crystal	symmetry	case	functional	remark	result	experiment
rhombohedral Hf2Nb2VC5	R3m	P = 3 GPa	SCAN	-	DOS within ~0.2 eV of E_F 0.316 states/eV per atom	-
cubic PdCd3	Pm-3m	uniaxial strain ε = -3% along [001]	PW91	-	DOS within ~0.2 eV of E_F 0.312 states/eV per atom; ⟨v_F⟩ 11.50 10⁵ m/s; elastic strain energy 2.081 meV atom⁻¹; stress along the uniaxial loading direction (positive for tension) -1.030 GPa	-
rhombohedral RuAu4	R-3m	(0001) plane strained biaxially by +1.5%	DFT-r2SCAN	-	DOS within ~0.2 eV of E_F 0.514 states/eV per atom; electron spin polarization in an energy window around E_F -24.94 %; maximum local spin moment 1.475 Bohr magnetons	-
tetragonal EuAl4	I4/mmm	-	r²SCAN+rVV10	doubtful	DOS within ~0.2 eV of E_F 0.330 states/eV per atom; electron spin polarization in an energy window around E_F 31.24 %	-
monoclinic HfMoSe4	P2/m	at the lattice parameters of HfVSe4	PBE+D3(BJ)	doubtful: the cells may be in different spin or electronic states, so their differences needn't come from the stated change	DOS within ~0.2 eV of E_F 0.606 states/eV per atom	-
hexagonal TiSe	P63/mmc	at the lattice parameters of TiS	DFT-PBEsol	-	DOS within ~0.2 eV of E_F 0.480 states/eV per atom	-
orthorhombic Si3NbC4	Cmmm	-	DFT-PBE	-	DOS within ~0.2 eV of E_F 0.218 states/eV per atom	-
trigonal InGaAsCl	P3m1	-	DFT (LDA)	-	DOS within ~0.2 eV of E_F 0.253 states/eV per atom	-
PbHfH6	C2/m	on the lattice of CaHfH6	DFT (LDA)	-	DOS within ~0.2 eV of E_F 0.104 states/eV per atom	-
hexagonal CuO	P63mc	-	DFT-PBEsol	-	DOS within ~0.2 eV of E_F 1.113 states/eV per atom; ⟨v_F⟩ 2.292 10⁵ m/s; shear modulus (VRH average) 19.73 GPa; VRH Young's modulus 56.72 GPa; second-order elastic constant C11 156.4 GPa; second-order elastic constant C12 129.1 GPa	CuO (C2/c): shear modulus = 47 GPa (polycrystal, measured elastic data extrapolated to full density), Young's modulus = 125 GPa (polycrystal, measured elastic data extrapolated to full density)
orthorhombic ScRuPd	Imma	-	DFT-PBE	-	DOS within ~0.2 eV of E_F 0.769 states/eV per atom	-
half-Heusler DyPtBi	-	(001) plane strained biaxially by +3.6%	DFT-PBE	-	DOS within ~0.2 eV of E_F 5.310 states/eV per atom; ⟨v_F⟩ 0.285 10⁵ m/s; electron spin polarization in an energy window around E_F -96.68 %; maximum local spin moment 4.776 Bohr magnetons	-
orthorhombic MgCuPBr	Pmm2	at the lattice parameters of MgCuPI	DFT-PBEsol	-	DOS within ~0.2 eV of E_F 0.354 states/eV per atom; ⟨v_F⟩ 4.174 10⁵ m/s	-
In4GaN2As3	R3m	-	LAK	-	DOS within ~0.2 eV of E_F 0.114 states/eV per atom	-
hexagonal PdIrSi	P-62m	-	DFT-PBEsol	-	DOS within ~0.2 eV of E_F 0.646 states/eV per atom	-
monoclinic IrPdGe2	P21	-	revPBE	-	DOS within ~0.2 eV of E_F 0.563 states/eV per atom	-
orthorhombic MoGeSi	Fdd2	-	DFT-r2SCAN	-	DOS within ~0.2 eV of E_F 0.236 states/eV per atom	-
Zr2CB	P4/mmm	-	revPBE	-	DOS within ~0.2 eV of E_F 0.354 states/eV per atom; ⟨v_F⟩ 6.840 10⁵ m/s	-
rhombohedral TaCoAl4	R-3m	-	AM05	-	DOS within ~0.2 eV of E_F 0.645 states/eV per atom	-
Ti4CN2	I4/mmm	-	LAK	-	DOS within ~0.2 eV of E_F 0.577 states/eV per atom	-
rhombohedral TlGaPAs	R3m	-	DFT (LDA)	doubtful	DOS within ~0.2 eV of E_F 0.046 states/eV per atom	-
tetragonal NbO2	I41/amd	uniaxial strain ε = +1% along [110]	DFT-r2SCAN	-	DOS within ~0.2 eV of E_F 0.242 states/eV per atom; elastic strain energy 0.872 meV atom⁻¹; stress along the uniaxial loading direction (positive for tension) 2.465 GPa	-
rocksalt ZrN	-	-	r²SCAN+rVV10	-	DOS within ~0.2 eV of E_F 0.322 states/eV per atom; ⟨v_F⟩ 10.52 10⁵ m/s	-
CaF2-type CoSi2	-	(001) plane strained biaxially by -1%	DFT-PBEsol	-	DOS within ~0.2 eV of E_F 0.341 states/eV per atom; ⟨v_F⟩ 7.482 10⁵ m/s; elastic strain energy 1.781 meV atom⁻¹; mean in-plane stress σ_∥ (positive = tensile) -2.292 GPa	-